Simulation summary

According to DFT-LDA, the potassium strontium tin telluride K<sub>2</sub>SrSnTe<sub>4</sub> (I-42m) ([100] axis strained uniaxially by -1.5%) has a volume per atom of 32.9 Å³/atom. In experiments on PdTe2 (P-3m1), the volume is 23.90 Å³/atom (113 K, diffraction). According to r²SCAN, palladium ditelluride (Pnnm) has a volume per atom of 25.9 Å³/atom. At the r²SCAN level, intermetallic LaPtGa<sub>2</sub>Al (Imm2) shows a volume per atom of 20.0 Å³/atom. At the PET-MAD-S 1.6 (machine-learned potential) level, the francium thallium bromide FrTlBr<sub>2</sub> (R-3m) shows a volume per atom of 43.2 Å³/atom. At the r2SCAN+rVV10 level, ordered HgS<sub>0.25</sub>Se<sub>0.75</sub> (Pm) shows a volume per atom of 28.4 Å³/atom. According to r²SCAN, intermetallic SrAu<sub>2</sub>Al (R-3m) has a volume per atom of 23.8 Å³/atom. According to HISS, Y2CuAu (Fm-3m) has a volume per atom of 22.4 Å³/atom. At the GGA-PBEsol level, Ti<sub>3</sub>HfCN<sub>3</sub> (I4mm) shows a volume per atom of 10.1 Å³/atom.